formula, symmetry, system, functional, remark, result, expt.
zabuyelite (lithium carbonate), "C2/c, no. 15", "(001) slab, slab thickness = 8.7 Å", RPBE, -, ionization potential 5.86 eV, -
Sc4GaAl3N8, Pm, "neutral N vacancy (next to 2 Ga and 4 Sc), 32-atom cell", RPBE, doubtful, total spin magnetic moment of the cell 0.330 Bohr magnetons; highest spin magnetic moment among all atomic sites 0.051 Bohr magnetons, -
Zn7InS8, "P3m1, no. 156", dopant pair: middle, DFT (PBE), "doubtful: the moment doesn't fit the electron count, so bands are partly filled on this k-mesh", total spin magnetic moment of the cell 1.106 Bohr magnetons; highest spin magnetic moment among all atomic sites 0.164 Bohr magnetons, -
Pt2SSe2Te, "P3m1, no. 156", "Br_S, 1/4 substitution", PBE+D3(BJ), -, DOS near E_F (about ±0.4 eV) 0.327 states/eV per atom, -
beta-germanium nitride, "P63/m, no. 176", "(0001) slab, slab thickness = 7.7 Å", SCAN, -, EA 5.12 eV, -
WMoS2Se2, Pm, -, MS2, -, calculated max. energy gap near E_F 0.829 eV; calculated energy gap between occupied and unoccupied states 0.829 eV, "WMoS2Se2 (alloy, P63/mmc): optical gap = 1.74 eV (nanostructure, UV-Vis absorbance)"
3R-NbSe2, R3m, "sheet, 4 layers", PBE+D3(BJ), -, cleavage energy E_cl 0.64 J/m2, -
1T-CrTe2, P-3m1, "sheet, 1 layer", optB88-vdW, -, WF 5.36 eV, -
CoGe (cobalt monogermanide), "Pm-3m, no. 221", "(110) slab, slab thickness = 10.2 Å", DFT (PBEsol), -, WF 4.72 eV, -
CdZn5O6, "P3m1, no. 156", "V_Zn^0 (site 3 of 5), supercell size: 48 atoms", DFT (PBEsol), "doubtful: the moment doesn't fit the electron count, so bands are partly filled on this k-mesh", calculated energy gap between occupied and unoccupied states 0.000 eV, -
TiWNi2, P4/mmm, "(110) surface, 7.5 Å film", r2SCAN+rVV10, doubtful, WF 4.26 eV, -
ordered W0.5Mo0.5Te2, "Cm, no. 8", "2D form, N = 2 layers", PBE0@PBE, doubtful, EA 3.06 eV, -
lonsdaleite germanium, -, "(11-20) slab, H-terminated 6.0 Å slab", SevenNet-l3i5+D3(BJ) (machine-learned potential), -, surface energy referenced to the bulk and molecular H2 0.596 J/m2, -
BaSi (barium monosilicide), "Cmcm, no. 63", "(100) slab, slab thickness = 5.0 Å", optB88-vdW, -, WF 0.39 eV, -
NiFe, -, "(110) film, about 9 Å thick ({100} on the underlying cubic axes), with Ru for the outermost Fe", DFT (PBE), -, WF 4.84 eV, -
V3Mn, "Cmmm, no. 65", -, SevenNet-0 (machine-learned potential), doubtful: it relaxed to a cell whose proportions differ from the given one's by over 8%, E_form -0.11 eV per atom, -
BAs, P63/mmc, "sheet, 2 layers", r2SCAN meta-GGA, -, ionization potential 5.19 eV, -
zinc-blende SiGe, F-43m, "(110) surface, 7.8 Å film, hydrogen-capped", HSE06@PBE, -, ionization potential 4.89 eV, -
GeSiO4, P21, "neutral F interstitial, 24-atom cell", DFT (PBEsol), -, maximum host-atom displacement 0.595 Å, -
WCr2Si6, "C222, no. 21", -, HSE06 hybrid DFT, -, calculated direct band gap 1.365 eV, -
Pt, Fm-3m, "Pd substituting for Pt, 1 in 27", DFT (PBEsol), -, DOS near E_F (about ±0.4 eV) 1.510 states/eV per atom, -
CuAlTe2 (copper aluminum ditelluride), "R-3m, no. 166", "Al_Te^0, supercell size: 28 atoms", DFT (PBEsol), -, average displacement of first-nearest-neighbor atoms away from the defect site 0.056 Å; maximum host-atom displacement 0.071 Å, -
PtNiGe2, "P21/m, no. 11", "(010) slab, slab thickness = 7.2 Å", DFT (PBE), -, WF 4.64 eV, -
HfO2 (hafnium oxide), "P42/nmc, no. 137", "(100) slab, slab thickness = 7.1 Å", HSE06@PBE, -, calculated energy gap 5.59 eV, bulk HfO2 (phase not stated): band gap = 6.0 eV